{"compound": "hafnium(IV) silicate(010) surface", "space_group": "Cmmm", "system": "9.8 Å thick", "method": "HSE06@PBE", "computed smallest direct gap [eV]": 3.046}
{"compound": "hafnium germanate(001) surface", "space_group": "I4_1/a", "system": "7.8 Å thick", "method": "HSE06@PBE", "computed smallest direct gap [eV]": 5.782}
{"compound": "greenockite (cadmium monosulfide)", "system": "(11-20) face, 6.2 Å thick", "method": "HSE06@PBE", "computed smallest direct gap [eV]": 2.917, "measured": "bulk CdS (P63mc): band gap = 2.45 eV (298 K)"}
{"compound": "rutile tin(IV) oxide(001) surface", "space_group": "P4_2/mnm", "system": "8.0 Å thick", "method": "revPBE", "computed smallest direct gap [eV]": 0.687, "measured": "bulk SnO2 (tetragonal, P42/mnm): band gap = 3.6 eV"}
{"compound": "BiSbSe2Te", "space_group": "R3m", "system": "sheet, 2L", "method": "HSE03", "computed smallest direct gap [eV]": 0.846, "measured": "bulk BiSbSe2Te (tetradymite solid solution, R-3m): band gap = 0.3 eV (77 K, scanning tunneling spectroscopy)"}
{"compound": "orthorhombic germanium(II) selenide", "system": "sheet, 4L", "method": "DFT (LDA)", "computed smallest direct gap [eV]": 0.873, "measured": "GeSe (Pnma): smallest direct gap = 1.52 eV (nanostructure, 4 layers, diffuse reflectance)"}
{"compound": "WSSe", "space_group": "R3m", "system": "sheet, 2 layers", "method": "PBE+D3(BJ)", "computed smallest direct gap [eV]": 1.099, "measured": "WSSe (alloy, P63/mmc): optical gap = 1.77 eV (1 layer, micro-photoluminescence peak)"}
{"compound": "Sc2Ge2S5", "space_group": "P-3m1", "method": "optB88-vdW", "computed smallest direct gap [eV]": 1.018}
{"compound": "Sn3S2Se4", "space_group": "R3", "method": "r2SCAN+rVV10", "computed smallest direct gap [eV]": 1.288}
{"compound": "CdPdO2", "space_group": "Pmna", "method": "DFT (LDA)", "computed smallest direct gap [eV]": 0.857}
{"compound": "ilmenite-type ZnGeO3", "space_group": "R-3", "system": "(11-20) surface, 10.1 Å film", "method": "DFT (LDA)", "computed smallest direct gap [eV]": 1.610}
{"compound": "SnSi3(110) surface", "space_group": "C2/m", "system": "slab thickness 11.6 Å, H-passivated", "method": "DFT (LDA)", "computed smallest direct gap [eV]": 1.718}